formula; space group; system; measured; theory; remark; result
tetragonal PdBe₂; I4/mmm, No. 139; ISPIN = 1; -; r2SCAN; -; bulk modulus 161 GPa
orthorhombic Tl₂CuF₄; Cmce, No. 64; -; -; PBEsol; -; "width of the frontier d band 0.41 eV; strongest hopping in the frontier d bands 0.060 eV; dimensions in which the strong hoppings join the ions 1; spread of the frontier d orbitals' levels 0.00 eV"
orthorhombic CaHfO₂(OH)₂; P2₁2₁2, No. 18; -; -; r2SCAN+rVV10; -; bulk modulus 118 GPa
Hg3CdSb4; P21; no spin; -; r2SCAN; -; volume 30.0 Å³/atom
PbNi2F6; Fm-3m; -; -; r2SCAN+U; -; net magnetic moment 0.00 μB/atom
tetragonal K₂PdBr₅; P4/mmm, No. 123; -; -; r2SCAN+rVV10; -; formation energy -1.18 eV/atom
rhombohedral Yb₂LuNbO₆; R3, No. 146; -; -; r2SCAN; -; formation energy -3.38 eV/atom
rhombohedral LiCaNi₄; R3̄m, No. 166; ISPIN = 1; -; r2SCAN; -; formation energy -0.05 eV/atom
hexagonal Zr₂Mo₃Fe; P6₃/mmc, No. 194; -; -; r2SCAN; -; "largest atomic moment 2.74 μB; magnetisation 0.00 T; size of the spin polarisation at Fermi level 0.0 %; lead of parallel spins over the best other order -92.9 meV per magnetic atom"
orthorhombic Gd₁₂Ru₂Cu₃Ag₂; Imm2, No. 44; -; -; r2SCAN; the magnetic order is undecided; "largest atomic moment 7.22 μB; magnetisation 2.17 T; size of the spin polarisation at Fermi level 5 %; lead of parallel spins over the best other order 4 meV per magnetic atom"
tetragonal PbF₄; I4/mmm, No. 139; -; -; HSE06; -; theoretical band gap 3.91 eV
orthorhombic Y₃AlO₆; Cmc2₁, No. 36; -; -; HSE06; -; net magnetic moment 0.00 μB/atom
tetragonal NiPdF₄; I4̄m2, No. 119; -; -; r2SCAN+U; -; "density 4.89 g/cm³; energy above competing phases 104 meV/atom"
Co9Pd; Amm2; -; -; r2SCAN; -; "largest atomic moment 1.99 μB; magnetisation 1.73 T; size of the spin polarisation at Fermi level 69 %; lead of parallel spins over the best other order 122 meV per magnetic atom"
BaCaO2; P63/mmc; -; -; PBE; -; "density 5.03 g/cm³; energy above competing phases 73 meV/atom; cohesive energy 5.17 eV/atom"
monoclinic TlNbCl₆; C2/c, No. 15; -; -; PBE; -; net magnetic moment 0.00 μB/atom
monoclinic Fe₃O₄; Cm, No. 8; -; Fe3O4 (Fd-3m): volume = 10.56 Å³/atom (diffraction); r2SCAN+U; -; volume 10.8 Å³/atom
tetragonal La₂Be₂TiO₇; P4̄2₁m, No. 113; compare: mixture; -; PBEsol against the same mixture; -; energy in PBEsol above the mixture of its competing phases 34 meV per atom
monoclinic Cu₂Ga₄Te₇; C2, No. 5; -; -; r2SCAN; -; formation energy -0.37 eV/atom
orthorhombic CsRbZnBrCl₃; Pnma, No. 62; -; -; r2SCAN; -; formation energy -1.89 eV/atom
monoclinic Be₃HCl₅; Cc, No. 9; -; -; r2SCAN+rVV10; -; "density 1.80 g/cm³; energy above competing phases 68 meV/atom; cohesive energy 3.65 eV/atom"
Mg2HgF6; C2/m; (001) surface; -; r2SCAN; -; "semilocal ionisation energy 8.41 eV; semilocal electron affinity 5.14 eV"
triclinic CeY₂ScO₆; P1̄, No. 2; -; -; r2SCAN+U; the magnetic order is undecided; net magnetic moment 0.10 μB/atom
BeHF; P-1; orbitals: Be F H; -; r2SCAN+rVV10; -; "share of Be s at the bottom of a free layer's empty states 1 %; share of Be p at the bottom of a free layer's empty states 94 %; share of F s at the bottom of a free layer's empty states 1 %; share of F p at the bottom of a free layer's empty states 1 %; share of H s at the bottom of a free layer's empty states 0.0 %"
tetragonal Ba₃TiS₅; I4/mcm, No. 140; -; -; HSE06; -; theoretical band gap 2.21 eV
trigonal RbBe₂F₅; P31m, No. 157; -; -; r2SCAN+rVV10; -; formation energy -3.45 eV/atom
InF; P4/nmm; -; -; r2SCAN; -; "density 5.58 g/cm³; cohesive energy 3.49 eV/atom; states at Fermi level 0.018 per eV per atom"
tetragonal Th₂IrPt₃Ge₄; P4mm, No. 99; -; -; r2SCAN; -; "density 13.46 g/cm³; cohesive energy 6.11 eV/atom; states at Fermi level 0.46 per eV per atom"
tetragonal BaRuSi; P4/nmm, No. 129; -; -; PBE; -; "density 5.04 g/cm³; energy above competing phases -25 meV/atom; cohesive energy 4.96 eV/atom; states at Fermi level 0.59 per eV per atom"
hexagonal CoGe; P6/mmm, No. 191; -; CoGe (Ni3Sn4 type, C2/m): density = 8.24 g/cm³ (pycnometric); PBE; -; "density 7.85 g/cm³; cohesive energy 4.59 eV/atom; states at Fermi level 0.38 per eV per atom"
tetragonal Eu₂H₂ICl; P4/nmm, No. 129; -; -; r2SCAN; -; "largest atomic moment 6.72 μB; magnetisation 1.23 T; size of the spin polarisation at Fermi level 100 %; lead of parallel spins over the best other order 2 meV per magnetic atom"
monoclinic Cs₄K₂Ni₂O₇; C2/m, No. 12; -; -; r2SCAN+rVV10; -; "largest atomic moment 1.87 μB; magnetisation 0.00 T; lead of parallel spins over the best other order -140 meV per magnetic atom"